Formula, Space group, Case, experimental value, Method, Result
C14 HfAl2, P63/mmc, -, -, r2SCAN+rVV10, atomic volume 17.0 A^3/atom
rhombohedral praseodymium aluminate, -, -, volume = 10.78 Å³/atom (diffraction), BEEF-vdW, atomic volume 11.1 A^3/atom
diamond cubic Si, Fd-3m, -, a = 5.43 Å (298 K), PBE+D3, unit cell dimension a 5.421 angstrom
FeB-type zirconium monosilicide, -, -, volume = 17.41 Å³/atom (diffraction), "PET-OMat (a learned potential that was trained on PBE), at its own relaxed structure and not DFT's", atomic volume 17.7 A^3/atom
C40 VSi2, P6422, -, "longitudinal speed of sound = 8.76 km/s (by ultrasonic measurement), transverse speed of sound = 5.535 km/s (ultrasonic), Debye temperature = 665 K (calorimetric, low-temperature specific heat)", BLYP, longitudinal acoustic velocity (vL) 8.38 km/s; speed of sound (shear) 5.31 km/s; ΘD 731 K
dithallium tritelluride, Cc, -, "Tl2Te3 (C2/c): formation enthalpy = -90.2 kJ/mol (at 298 K, by electromotive force measurements)", DFT-HSE06, heat of formation -0.21 eV/atom
indium phosphide, -, r2SCAN+rVV10 optimized structure, cohesive energy = 3.48 eV per atom, diffusion Monte Carlo, cohesive energy 3.27 eV/atom
monoclinic gallium(III) selenide, -, -, "Ga2Se3 (phase not stated): formation enthalpy = -0.841 eV/atom (298 K, emf cell)", r2SCAN-L, heat of formation -0.66 eV/atom